{"compound": "cuprite copper(I) oxide", "system": "(111) surface, 12.5 Å film", "method": "GGA-PBE", "surface energy γ [J/m²]": 0.75}
{"compound": "Sc3InAlN5", "space_group": "I4mm", "system": "(110) surface, 6.6 Å film", "method": "PET-OMat-S (machine-learned potential)", "surface energy γ [J/m²]": 0.91}
{"compound": "Hf5C2N3", "space_group": "C2/m", "system": "point defect P_{N} (site 2 of 2), 1 in 9", "method": "GGA-PBEsol", "lattice parameter a [Å]": 5.636, "b-axis lattice constant [Å]": 3.251, "c [Å]": 13.37, "doped-site bond distance d_avg, averaged over the 6 nearest neighbours [Å]": 2.453, "change in cell volume per atom [%]": 3.307}
{"compound": "In2SeS", "space_group": "R3m", "system": "sheet, 3 layers", "method": "LDA", "remark": "doubtful", "ionization potential (IP) [eV]": 6.12}
{"compound": "C16 NiZr2", "space_group": "I4/mcm", "system": "(101) surface, 10.2 Å film", "method": "r²SCAN", "electronic DOS in a window of about ±0.2 eV centered on the Fermi energy [states/eV per atom]": 1.077}
{"compound": "PtSnS4", "space_group": "C2/m", "system": "sheet, 1 layer", "method": "rev-vdW-DF2", "electron affinity [eV]": 5.08}
{"compound": "HfZrO4", "space_group": "I41/a", "system": "neutral Zr interstitial, 24-atom cell", "method": "r²SCAN", "maximum displacement of a host atom from its unrelaxed position [Å]": 0.230}
{"compound": "Pb2Si2Ge3C", "space_group": "Fmm2", "method": "GGA-PBEsol", "average volume per atom [Å3/atom]": 22.4}
{"compound": "GeBi2Se2Te2", "space_group": "R3m", "method": "r²SCAN+rVV10", "remark": "doubtful: it includes the strain energy of another functional's geometry", "heat of formation [eV per atom]": -0.23}
{"compound": "YSc2N3", "space_group": "I4/mmm", "method": "GGA-PBEsol", "compression modulus [GPa]": 191}
{"compound": "Ga4Te3S", "space_group": "P3m1", "system": "point defect As_{Te} (site 3 of 3), 8.33% As", "method": "PBE+D3(BJ)", "lattice parameter a [Å]": 3.974, "c [Å]": 16.02, "doped-site bond distance d_avg, averaged over the 3 nearest neighbours [Å]": 2.441, "change in cell volume per atom [%]": -1.543}
{"compound": "AlGa3O6", "space_group": "R3", "lab value": "Al0.5Ga1.5O3 (alloy, monoclinic beta, C2/m): band gap 5.15 eV (film, XPS energy loss onset)", "method": "HSE06", "computed bandgap energy [eV]": 5.51}
{"compound": "FeB-type TiSi", "space_group": "Pnma", "system": "(100) surface, 16.3 Å film", "method": "GGA-PBE", "mean NN distance [Å]": 2.473, "film thickness t from the outermost nuclear positions [Å]": 14.69, "minimum interatomic distance [Å]": 2.382}
{"compound": "Nd2O2Te", "space_group": "I4/mmm", "system": "(101) surface, 3.8 Å film", "method": "SevenNet-l3i5 (machine-learned potential)", "surface energy γ [J/m²]": 0.65}
{"compound": "AlGaAsSb", "space_group": "P3m1", "system": "(11-20) surface, 8.4 Å film", "method": "r²SCAN", "computed E_g (direct) [eV]": 1.528}
{"compound": "beta-cesium chloride", "system": "(110) surface, 7.3 Å film", "method": "GGA-PBE", "remark": "doubtful: it includes the strain energy of another functional's geometry", "surface energy γ [J/m²]": 0.19}